With WC, we obtain for Ni (Im-3m) (at 10 GPa) a near-Fermi-level density of states (DOS, window half-width ≈ 0.2 eV) of 1.709 states/eV per atom and an average band velocity magnitude at E_F of 3.100 10⁵ m/s.
Calculations on the cobalt nickel titanium oxide CoNiTi2O6 (No. 146) (+1.2% uniaxial deformation along [0001]) with r2SCAN meta-GGA (remark: not the ground state) yield a V/N of 10.2 Å³ per atom.
With DFT (PBE), we obtain for the titanium niobium carbide TiNbC (No. 156) (-1% isotropic strain within the (0001) plane) a near-Fermi-level density of states (DOS, window half-width ≈ 0.2 eV) of 0.983 states/eV per atom, an average band velocity magnitude at E_F of 2.547 10⁵ m/s, an energy difference ΔE with respect to the unstrained lattice of 3.682 meV atom⁻¹ and a mean in-plane stress σ_∥ (positive = tensile) of -4.449 GPa.
Calculations on the bismuth ruthenium iron oxide Bi2RuFeO6 (No. 146) with r2SCAN meta-GGA (remark: not the ground state) yield a net magnetization of 0.49 μB/atom.
With DFT (PBE), we obtain for intermetallic LiMg2Zn (No. 225) a calculated density of 2.768 g/cc, an average distance from each atom to its closest neighbor of 2.867 Å, a cell length a of 6.621 Å and an average distance from the Zn site to its 8 nearest neighbors of 2.867 Å.
Calculations on Cd3SSe2 (Imm2) with PET-MAD-S 1.6 (machine-learned potential) yield a V/N of 27.6 Å³ per atom.
With PBEsol+D3(BJ), we obtain for Mg2SnGeO6 (R3) (+2.25% shear strain between [1-100] and [0001]) a calculated E_g^dir of 3.445 eV.
With rSCAN, we obtain for SiGe (Pmma) (+3.6% uniaxial strain along [001], other dimensions held) (remark: doubtful: it includes the strain energy of another functional's geometry) an energy difference ΔE with respect to the unstrained lattice of 21.82 meV atom⁻¹.
Calculations on intermetallic MoCu (No. 166) with DFT (PBEsol) yield a near-Fermi-level density of states (DOS, window half-width ≈ 0.2 eV) of 0.722 states/eV per atom and an average band velocity magnitude at E_F of 5.861 10⁵ m/s.
Calculations on the strontium calcium zirconium oxide SrCaZr2O6 (No. 123) with MACE-MPA-0 (machine-learned potential) yield a V/N of 14.6 Å³ per atom.
With r²SCAN+rVV10, we obtain for HfSi5C6 (No. 156) a m_e* of 1.05 mₑ.
With DFT (PBEsol), we obtain for the lanthanum yttrium oxide LaYO3 (No. 156) a V/N of 14.6 Å³ per atom.
Calculations on the strontium hafnium titanium oxide Sr2HfTiO6 (No. 123) (under 6 GPa pressure) with DFT (PBE) yield a V/N of 12.8 Å³ per atom.
With DFT (PBE), we obtain for Ba2Ti2O5S (No. 25) a hole effective mass m_h* harmonically averaged over directions of 1.042 mₑ.
Calculations on zinc-blende FeN (-1.2% isotropic strain within the (001) plane) with DFT (PBEsol) yield a lowest optical phonon frequency at Γ (imaginary shown as negative) of 662.1 1/cm.
Calculations on InGaSbN3 (No. 107) with r2SCAN meta-GGA yield a near-Fermi-level density of states (DOS, window half-width ≈ 0.2 eV) of 0.209 states/eV per atom.
Calculations on the hafnium vanadium oxide HfVO4 (No. 65) with WC yield a near-Fermi-level density of states (DOS, window half-width ≈ 0.2 eV) of 0.553 states/eV per atom, a near-E_F spin polarization of 100 % and a maximum local spin moment of 1.002 μB.
With PBEsol+U, we obtain for an ultrathin sheet of copper chloride CuCl2 (uniaxially strained in-plane by -1.5%, normal to a shortest lattice vector) (remark: doubtful: it relaxed to a cell whose proportions differ from the given one's by over 8%) a maximum local spin moment of 0.560 μB, an energy difference ΔE with respect to the unstrained lattice of 0.457 meV atom⁻¹ and an in-plane uniaxial stress (+ tensile, − compressive) of -0.213 N/m.
With EAM (force field), we obtain for Ti2CoCu (P4/mmm) (-0.5% biaxial strain in the (100) plane) an energy difference ΔE with respect to the unstrained lattice of 0.077 meV atom⁻¹ and a mean in-plane stress σ_∥ (positive = tensile) of -0.151 GPa.
Calculations on the platinum nickel silicide PtNiSi2 (No. 31) (+1.5% uniaxial deformation along [010]) with vdW-DF-cx yield a V/N of 13.8 Å³ per atom.
With MACE-MPA-0 (machine-learned potential), we obtain for the titanium scandium aluminum oxide Ti2ScAlO6 (No. 123) a lowest optical phonon frequency at Γ (imaginary shown as negative) of -394.5 1/cm.
With DFT-LDA, we obtain for SnSi4C5 (No. 160) (+1.5% isotropic strain within the (0001) plane) a m_e* of 0.35 mₑ.
Calculations on the cobalt platinum palladium silicide Co2PtPdSi2 (No. 115) with DFT (PBEsol) yield a near-Fermi-level density of states (DOS, window half-width ≈ 0.2 eV) of 0.496 states/eV per atom.
With DFT (PBE), we obtain for zinc-blende AlP (F-43m) (remark: without LO-TO splitting) a highest phonon wavenumber at q = 0 (without LO–TO splitting) of 427 1/cm. Measurements on it find a zone-centre TO phonon of 54.6 meV (300 K).
Calculations on rock-salt LiCl (+2% isotropic strain within the (001) plane) with HSE06@PBE yield a calculated E_g^dir of 7.611 eV. As measured, unstrained LiCl (Fm-3m) has a band gap of 9.4 eV.
Calculations on the yttrium aluminum nitride YAl2N3 (No. 164) with r2SCAN meta-GGA yield an isotropic shear modulus μ (Hill approximation) of 127.3 GPa, a Hill-averaged Young's modulus of 319.8 GPa, an elastic constant C11 of 403.1 GPa, an elastic constant C12 of 145.0 GPa and an elastic constant C13 of 85.96 GPa.
With DFT (PBE), we obtain for the potassium lithium tantalum oxide KLiTa2O6 (No. 146) a V/N of 12.7 Å³ per atom.
Calculations on nickeline (NiAs) with DFT (PBEsol) yield a V/N of 13.9 Å³ per atom. Experimentally, it has a volume of 14.07 Å³/atom (diffraction).
Calculations on intermetallic NbTiGa6 (No. 12) with PET-MAD-S 1.6 (machine-learned potential) (remark: without LO-TO splitting) yield a highest phonon wavenumber at q = 0 (without LO–TO splitting) of 264 1/cm.
With AM05, we obtain for the lanthanum cobalt zirconium oxide La2CoZrO6 (No. 123) a calculated bandgap energy of 0.00 eV.
Calculations on the indium aluminum oxide In3AlO6 (No. 146) (shear strain of +5.4% between the [1-100] and [0001] directions) with DFT (PBEsol) yield a m_e* of 0.18 mₑ.
With DFT (PBEsol), we obtain for the iron nickel oxide FeNiO2 (No. 123) a cell length a of 2.983 Å, a unit cell dimension c of 4.156 Å, a calculated density of 6.581 g/cc and an average distance from each atom to its closest neighbor of 2.078 Å.